Calculated properties

ZnSnSb2 in I-42d (+1.5% uniaxial strain along [100]) was studied in LDA, where its volume per atom equals 30.2 A^3/atom.
cesium zinc cobalt hydride (CsZnCoH6) in P312, no. 149 was studied in r2SCAN, where its hole conductivity effective mass (directional harmonic mean) equals 2.213 m₀, its Hill shear modulus equals 17.72 GPa, its Hill-averaged Young's modulus equals 46.15 GPa, its single-crystal elastic constant C11 equals 83.20 GPa and its single-crystal elastic constant C12 equals 31.70 GPa.
Within PBEsol, GeSiC2 in Pmm2, no. 25 is found to have a calculated bandgap of 0.00 eV.
Within r2SCAN, gold indium bismuth selenide (AuIn2BiSe2) in I-4m2, no. 119 (remark: doubtful: two programs disagree under PBEsol) is found to have a length of lattice vector c of 18.41 angstrom.
TlMgSbBr6 in P312 was studied in HSE06, where its volume per atom equals 36.1 A^3/atom.
Within PBEsol, Mn6CO2 in P-31m, no. 162 (at p = 10 GPa) is found to have a single-crystal elastic constant C13 of 165.1 GPa, a single-crystal elastic constant C33 of 303.4 GPa, a single-crystal elastic constant C44 of 111.9 GPa, a maximum site-projected spin moment of 1.955 μ_B, a Poisson's ratio νH in the Hill approximation of 0.323 and a speed of sound (longitudinal, polycrystalline) of 6.509 km/s.
Within HSE06, nickel platinum oxide (NiPt3O8) in P-3m1, no. 164 (under biaxial strain of +2.25% in the (0001) plane, other dimensions fixed) is found to have a calculated bandgap of 1.93 eV.
Within PET-OMat-S (machine-learned potential), In4NP2Sb in P3m1 is found to have a single-crystal elastic constant C44 of 19.46 GPa, a Poisson's ratio νH in the Hill approximation of 0.327, a HV (empirical estimate) of 3.186 GPa, a speed of sound (longitudinal, polycrystalline) of 3.941 km/s, a transverse sound velocity vt of the polycrystalline aggregate of 1.999 km/s and an elastic-constant Debye temperature TD of 225.7 K.
Within r2SCAN, sodium iridium bromide (Na2IrBr6) in Fm-3m, no. 225 is found to have a volume per atom of 28.9 A^3/atom.
SrSb2O4 in R-3m, no. 166 was studied in HSE06+D3 (remark: doubtful: the cell is unstable against strain in DFT), where its single-crystal elastic constant C11 equals 101.1 GPa, its single-crystal elastic constant C12 equals 101.7 GPa, its single-crystal elastic constant C13 equals 6.90 GPa, its single-crystal elastic constant C33 equals 25.58 GPa and its single-crystal elastic constant C44 equals -5.45 GPa.
Within rSCAN, 1T-MoS2 in P-3m1, no. 164 (at p = 2 GPa) is found to have a DOS within ~0.2 eV of EF of 0.393 states/eV per atom and an average Fermi velocity of 4.080 10⁵ m/s.
zinc lead titanium nitride (ZnPbTi4N2) in P-6m2, no. 187 ((0001) in-plane biaxial strain of +0.8%) was studied in LDA, where its DOS within ~0.2 eV of EF equals 0.585 states/eV per atom, its total energy per atom referenced to zero strain equals 1.440 meV per atom and its average in-plane stress (σxx + σyy)/2 (tensile > 0) equals 2.267 GPa.
Ag2CeN2 in P-3m1 was studied in r2SCAN, where its calculated bandgap equals 0.00 eV.
Within PBEsol, TiFeNiZn intermetallic in F-43m, no. 216 (using the TiFeNiAl cell parameters) is found to have a single-crystal elastic constant C44 of 104.8 GPa, a maximum site-projected spin moment of 0.000 μ_B, a Poisson's ratio νH in the Hill approximation of 0.303, a speed of sound (longitudinal, polycrystalline) of 6.072 km/s, a transverse sound velocity vt of the polycrystalline aggregate of 3.226 km/s and an elastic-constant Debye temperature TD of 467.7 K.
thallium lead fluoride (TlPb2F5) in I4/mmm, no. 139 (using the CsPb2F5 cell parameters) was studied in HSE06, where its calculated bandgap equals 4.74 eV.
Within PBEsol, La2Au2CuPt3 intermetallic in Cm, no. 8 ((001) in-plane biaxial strain of +2.4%) is found to have a total energy per atom referenced to zero strain of 9.179 meV per atom and an average in-plane stress (σxx + σyy)/2 (tensile > 0) of 3.110 GPa.
lead cadmium tin selenide (PbCd2SnSe4) in C2, no. 5 was studied in PET-OMAD-S (machine-learned potential), where its transverse sound velocity vt of the polycrystalline aggregate equals 1.776 km/s and its elastic-constant Debye temperature TD equals 203.3 K.
vanadium cobalt nickel silicide (V2CoNi2Si4) in P3m1, no. 156 was studied in r²SCAN+SOC, where its DOS within ~0.2 eV of EF equals 0.417 states/eV per atom, its maximum site-projected spin moment equals 0.781 μ_B and its largest single-atom μ_orb (magnitude) equals 0.016 μ_B.
Measurements on unstrained SnSb2Te4 (R-3m) find a volume of 31.94 Å³/atom (diffraction). SnSb2Te4 in R-3m, no. 166 (ε_[1-100] = +1.5%, uniaxial) was studied in rev-vdW-DF2, where its volume per atom equals 32.8 A^3/atom.
Within HSE06, AgCuInGaSe4 in I-4, no. 82 ((100) in-plane biaxial strain of +2%) is found to have a calculated bandgap of 1.04 eV.
Within PET-MAD-S 1.6 (machine-learned potential), mercury lead tin sulfide (HgPb2SnS4) in Cmmm, no. 65 is found to have a volume per atom of 25.0 A^3/atom.
A sheet of As2Se3 was studied in r2SCAN, where its E_vac − E_CBM equals 4.42 eV.
Within SevenNet-l3i5 (machine-learned potential), Pd7Au2 in P-31m (remark: without LO-TO splitting) is found to have a maximum zone-center phonon frequency (no LO-TO splitting) of 165 1/cm.
InTaO4 in Cmcm (-1.6% biaxial strain in the (001) plane) was studied in HSE06, where its average electron effective mass equals 0.56 m₀.